rev-vdW-DF2 run on ZrSnS2Se2 in C2/m, #12 finished: volume = 24.5 Å³ per atom
MACE-MPA-0 (machine-learned potential) run on Ir3CeB in Pm-3m, #221, biaxial ε∥ = -1.6%, (001) plane finished: volume = 15.2 Å³ per atom
r2SCAN run on BiAuNa2 in Cmcm, #63 finished: volume = 26.6 Å³ per atom
SCAN+rVV10 run on Ni2CoV2Si4 in P3m1, #156 finished: volume = 13.2 Å³ per atom
r2SCAN+D3(BJ) run on C4H8N10O8 in P-1 finished: volume = 9.5 Å³ per atom; vs lab value: volume 9.79 Å³/atom (296 K, diffraction)
PBEsol run on HgSrF4 in Cmcm, #63 finished: volume = 18.2 Å³ per atom
PBEsol run on defect chalcopyrite Ga2MnSe4, ε_[001] = +1%, uniaxial finished: volume = 24.3 Å³ per atom; vs lab value: unstrained Ga2MnSe4 (I-4): volume 24.76 Å³/atom (diffraction)
SevenNet-l3i5 (machine-learned potential) run on Co6RhRu3 in P3m1, #156, ε_[1-100] = +3%, uniaxial finished: volume = 12.6 Å³ per atom
HSE06 run on Rb2CaMgSb2 in I4mm finished: volume = 37.7 Å³ per atom
mBEEF run on CdMg3RbP3 in Pmm2, #25 finished: volume = 24.6 Å³ per atom
HSE06 run on NbMn2NiO6 in P1, #1 finished: volume = 10.9 Å³ per atom
PBEsol run on InGa3PNBi2 in Pmm2, #25 finished: volume = 23.2 Å³ per atom
PBEsol run on RbCuScF6 in P312 finished: volume = 17.1 Å³ per atom
PET-MAD-S 1.6 (machine-learned potential) run on ordered AuGaSe1.5S0.5 in Fmm2, #42 finished: volume = 32.3 Å³ per atom
PBEsol run on L10 AuAg in P4/mmm finished: volume = 16.9 Å³ per atom
PBEsol run on Ni7Si in Fm-3m, #225, ε_[111] = +2.4%, uniaxial finished: volume = 10.5 Å³ per atom
r2SCAN+D3(BJ) run on C4Cl3CoO4Si in R3, at 4.5 GPa finished: volume = 15.2 Å³ per atom
r2SCAN run on Zn2HgPbTe4 in P3m1, #156 finished: volume = 34.4 Å³ per atom
PBEsol0 run on ordered In0.25Al0.75P0.5As0.5 in R3m, #160 finished: volume = 22.4 Å³ per atom
PBEsol run on SnCd3Si2O8 in C2/m, #12 finished: volume = 13.7 Å³ per atom
r2SCAN+D3(BJ) run on SnAl2MgO6 in P-3m1, #164, at 1.5 GPa finished: volume = 10.8 Å³ per atom
PBEsol run on CrBaO4 in I4_1/a, #88, at 5 GPa finished: volume = 14.4 Å³ per atom; vs lab value: CrBaO4 (Pnma) at ambient pressure: volume 15.38 Å³/atom (diffraction)
LDA run on C2H4N4 in P2_1/c, #14 finished: volume = 9.1 Å³ per atom; vs lab value: volume 10.72 Å³/atom (200 K, diffraction)
WC run on ordered Mg0.4Hg0.6Se in I-4m2, #119 finished: volume = 27.5 Å³ per atom
r2SCAN run on Sn2Ca4S3O5 in Pm, #6, biaxial ε∥ = +0.5%, (001) plane finished: volume = 17.6 Å³ per atom
r2SCAN run on Pd8TeSe in C2, +1% biaxial strain in the (001) plane finished: volume = 16.1 Å³ per atom
PET-MAD-S 1.6 (machine-learned potential) run on Zr3NbC2N2 in R-3m finished: volume = 12.2 Å³ per atom
rVV10 run on Sn3TiSSe7 in P3m1, #156, at 2 GPa finished: volume = 24.3 Å³ per atom
r2SCAN run on WNb3O6 in R3, #146 finished: volume = 11.3 Å³ per atom
PBEsol run on Ni6Rh2Mn in C2/m, #12 finished: volume = 11.3 Å³ per atom
LC-ωPBE run on NaBaCoH6 in F-43m finished: volume = 12.0 Å³ per atom
PET-OMat-S (machine-learned potential) run on D019 Fe3Ge finished: volume = 11.9 Å³ per atom; vs lab value: volume 12.21 Å³/atom (diffraction)